C2H3CuO2 (P21/m): theory against experiment

Volume. Calculations give 9.09 Å³/atom with r2SCAN+rVV10. In the lab it is 9.88 Å³/atom (213 K, diffraction).